Calculated properties

crystal	symmetry	method	remark	result	measured
Sr5Ru8O24(O2)2	P-1	r2SCAN	-	computed least direct gap 0.74 eV	-
WP8O14	R-3m	HSE06	-	computed least direct gap 3.83 eV; computed band gap with spin-orbit coupling 3.69 eV	-
zinc aluminum telluride	Pnma	HSE06+D3	-	computed least direct gap 2.08 eV; computed band gap with spin-orbit coupling 1.80 eV; density 5.14 g/cm³; energy above competing phases 35 meV/atom	ZnAl2Te4 (defect chalcopyrite, I-4): density 4.95 g/cm³ (structure assignment uncertain)
(N2)(N2O4)	P4_2/mnm	HSE06	-	computed least direct gap 4.78 eV	-
B2AsP	P3m1	HSE06	-	computed least direct gap 3.30 eV; computed band gap with spin-orbit coupling 1.62 eV	-
Ca4(CN2)N2	Pnma	HSE06	-	computed least direct gap 2.69 eV	-
Pb3HfO8	P2/c	HSE06	-	computed least direct gap 1.83 eV; computed band gap with spin-orbit coupling 1.80 eV; density 9.75 g/cm³; energy above competing phases 28 meV/atom	-
MgGaAlO4	Imma	HSE06	-	computed least direct gap 5.81 eV	-
Na2Ba2(O2)3	C2/m	HSE06	-	computed least direct gap 4.02 eV; computed band gap with spin-orbit coupling 4.02 eV	-
ordered InSb0.5P0.5	I-42d	HSE06	-	computed least direct gap 0.76 eV	-
Hg2CdTeSe2	Cmc21	HSE06	-	computed least direct gap 0.45 eV; computed band gap with spin-orbit coupling 0.28 eV	-
antifluorite dilithium oxide	-	HSE06	-	computed least direct gap 7.16 eV	-
CaGe2O5	P-1	HSE06	-	computed least direct gap 5.30 eV	-
Ca4Al2As2Se3	R-3m	HSE06	-	computed least direct gap 1.85 eV; computed band gap with spin-orbit coupling 1.37 eV	-
Ag3SbO4	P2/c	HSE06	-	computed least direct gap 1.22 eV	-
RhNbO4	I4_1md	HSE06	-	computed least direct gap 2.52 eV	-
TiSn4O10	P-1	HSE06	-	computed least direct gap 3.70 eV; computed band gap with spin-orbit coupling 3.71 eV	-
Li2ZnZr2N4	P3m1	HSE06	-	computed least direct gap 2.58 eV; computed band gap with spin-orbit coupling 1.75 eV; density 5.29 g/cm³; energy above competing phases 60 meV/atom	-
NbNF2	P3_121	PBEsol	-	computed least direct gap 2.18 eV	-
NaScTe2	R-3m	HSE06	-	computed least direct gap 2.15 eV; computed band gap with spin-orbit coupling 1.09 eV	band gap 1.2 eV (powder, optical absorption)
NaAgMoO4	Imma	HSE06	-	computed least direct gap 3.97 eV; computed band gap with spin-orbit coupling 3.74 eV	-
half-Heusler PrNiBi	-	HSE06	4f levels left out	computed least direct gap 1.35 eV; computed band gap with spin-orbit coupling 0.36 eV	-
Li2MgGeTe4	Pmn2_1	HSE06	-	computed least direct gap 1.84 eV; computed band gap with spin-orbit coupling 1.45 eV	-
ordered In0.5Ga0.5S	R3m	HSE06	-	computed least direct gap 1.94 eV; computed band gap with spin-orbit coupling 1.94 eV	-
Ga2Al2O5	C2/c	HSE06	-	computed least direct gap 4.72 eV; computed band gap with spin-orbit coupling 4.65 eV; density 3.68 g/cm³; energy above competing phases 48 meV/atom	-
BaCd2WN4	I-42m	HSE06	-	computed least direct gap 2.64 eV	-
BiBeSiBO6	Pca2_1	HSE06	-	computed least direct gap 5.40 eV	-
CsMgScSe3	Cmcm	HSE06	-	computed least direct gap 2.96 eV; computed band gap with spin-orbit coupling 2.66 eV	-
Na3Lu5Ag2O10	R-3m	HSE06	-	computed least direct gap 4.53 eV	-
BeAl2GeAs4	I-4	r2SCAN+rVV10	-	computed least direct gap 1.49 eV	-
Cd3Zn7Al4Se15	Cm	HSE06	-	computed least direct gap 2.67 eV	-
CaAlBO4	P2_1	HSE06	-	computed least direct gap 6.94 eV	-